DFT results

Calculations on the (010) face of alpha-zirconium monosilicide (film thickness 5.7 Å) with DFT (LDA) yield a N(E) within ~0.2 eV of EF of 0.439 states/eV per atom.
Calculations on a neutral Li interstitial in Mo2SSe3 [P3m1] (24-atom cell, from the pure elements) with DFT-PBEsol (remark: doubtful: it includes the strain energy of another functional's geometry) yield a ΔEf of -0.48 eV.
Calculations on the (311) face of α-lithia (film thickness 12.6 Å) with DFT-PBE yield a specific surface energy of 1.42 J m⁻².
Calculations on the (010) face of antimony(III) phosphate [P21/m, #11] (film thickness 18.2 Å) with PBE+D3 yield an E_vac − E_VBM of 6.75 eV.
With DFT-PBEsol, we obtain for a (001) film of In (about 14 Å thick, with Au for the outermost In) a work function φ of 4.83 eV.
In the lab, NiSi (Pnma) shows a work function of 4.7 eV. Calculations on the (100) face of nickel monosilicide [Pmmn, #59] (film thickness 13.3 Å) with optB88-vdW yield a work function φ of 4.85 eV.
Calculations on a neutral C vacancy (next to 3 Ti and 3 Zr) in ZrTi2C3 [P-3m1] (24-atom cell, from the pure elements) with optB86b-vdW (remark: doubtful: it includes the strain energy of another functional's geometry) yield a ΔEf of 1.24 eV.
With SCAN, we obtain for the (11-20) face of Ga2AlPAs2 [P3m1, #156] (film thickness 8.0 Å) a computed energy band gap of 1.42 eV.
With PET-OMat-S+D3(BJ) (machine-learned potential), we obtain for the (010) face of Al3InP2Sb2 [Cm, #8] (film thickness 4.2 Å) a specific surface energy of 0.69 J m⁻².
Calculations on Cd substituting for Al (site 3 of 3) in CoAg2Al3 [P3m1] (1 in 12) with DFT-PBE yield a substitutional energy of 1.13 eV.
With DFT-PBE, we obtain for the (100) face of rutile vanadium(IV) oxide (film thickness 9.1 Å) (remark: doubtful: it includes the strain energy of another functional's geometry) a specific surface energy of 0.56 J m⁻².
With revPBE, we obtain for the (11-20) face of B2NP [R3m, #160] (film thickness 8.7 Å) a conduction band minimum below the vacuum level of 4.45 eV.
In experiments on ZrTiO4 (Pbcn), the formation enthalpy is -2024.1 kJ/mol, or -3.4964 eV/atom (298 K). Calculations on ordered Ti0.5Zr0.5O2 [P21, #4] with DFT-PBE yield a formation energy from the elements of -3.18 eV/atom.
Calculations on NbW3C4 [Imm2, #44] with DFT-PBE yield a formation energy from the elements of -0.20 eV/atom.
With optB88-vdW, we obtain for a 2D sheet of TaSnS4 [P2/m, #10] (thickness of 3 layers) a N(E) within ~0.2 eV of EF of 0.390 states/eV per atom.
With PET-MAD-S 1.6 (machine-learned potential), we obtain for the (100) face of lithium orthothiophosphate [I-42m, #121] (film thickness 11.1 Å) a specific surface energy of 0.53 J m⁻².
With WC, we obtain for Sn_{Ga} in ordered In0.5Ga0.5Bi [P-4m2, #115] (doped with 25% tin) a N(E) within ~0.4 eV of EF of 0.319 states/eV per atom.
With DFT-r2SCAN, we obtain for Va_{Li}^0 in LiMg2Pt [Fm-3m, #225] (32-atom supercell) an average outward breathing displacement of the defect's nearest neighbours of -0.101 Å and a maximum host-atom displacement of 0.101 Å.
Calculations on Bi_{Se} (site 1 of 3) in Hf4S2Se3Te3 [P3m1, #156] (substituted fraction x = 1/9) with PBE+D3(BJ) yield a lattice parameter a of 3.742 Å, a cell length c of 24.97 Å, an average nearest-neighbor distance at the 3-coordinate dopant site of 2.928 Å and a per-atom volume change ΔV/V0 of 0.217 %.
Calculations on ordered Si0.5Sn0.5 [Pmma, #51] with MACE-MPA-0 (machine-learned potential) yield a volume of 27.2 Å³/atom.
With HSE06@PBE, we obtain for the (100) surface of alpha-cristobalite-like CO2 [P41212] (8.2 Å film) a computed energy band gap of 7.26 eV.
With r²SCAN+D3(BJ), we obtain for Va_{S}^0 (next to 3 Ti) in TiMoS2Se2 [P3m1, #156] (24-atom supercell) an average outward breathing displacement of the defect's nearest neighbours of 0.264 Å and a maximum host-atom displacement of 0.677 Å.
Calculations on the (010) face of Zr2GaBi [Amm2, #38] (film thickness 3.9 Å) with DFT-PBE yield a computed energy band gap of 0.00 eV.
In the lab, SiO2 (P3121) shows a volume of 12.62 Å³/atom (diffraction). With DFT-PBE, we obtain for α-quartz silicon dioxide [P3121, #152] a volume of 12.8 Å³/atom.